Computed values

vanadium(III) nitride (VN) (P6_3mc, hexagonal) | r²SCAN | DOS within ~0.2 eV of EF 0.473 states/eV per atom | average Fermi velocity 2.308 10⁵ m/s
As2MoV (P3m1, trigonal) | PBE | atomic volume 16 Å^3/atom
rutile HfO2 (P42/mnm) | PBE (remark: without LO-TO splitting) | highest optical phonon frequency at Γ 768 1/cm; vs experimental value: HfO2 (P21/c): highest zone-centre phonon = 773 cm⁻¹ (Raman scattering)
copper (Cu) | LDA | atomic volume 11 Å^3/atom; vs experimental value: volume = 11.50 Å³/atom (diffraction)
CCrHf (P3m1, trigonal) | PET-OMat-S (machine-learned potential) (remark: without LO-TO splitting) | highest optical phonon frequency at Γ 590 1/cm
CaCu5 (P6/mmm, hexagonal) | LDA | DOS within ~0.2 eV of EF 0.440 states/eV per atom
Mn3Ni8Pt (P4/mmm, tetragonal), +2.4% equibiaxial strain in (001) | PBE | magnetic moment 1.2 μB/atom
BInN2 (P-6m2, hexagonal) | LDA | atomic volume 11 Å^3/atom
C2Zr3 (P6_3/mmc, hexagonal) | LDA (remark: doubtful: it includes the strain energy of another functional's geometry) | formation energy per atom -0.8 eV per atom
BaO6PbZr2 (Pmm2, orthorhombic), +3% equibiaxial strain in (001) | LDA (remark: doubtful) | CBM effective mass 0.72 m_0
bismuth orthotantalate (BiTaO4) (Cmc2_1, orthorhombic), under uniaxial strain of +0.75% in the [100] direction | PBE | CBM effective mass 0.83 m_0
Al5RuW2 (P4/mmm, tetragonal), shear strain of +2.25% between the [100] and [001] directions | r²SCAN | DOS within ~0.2 eV of EF 0.528 states/eV per atom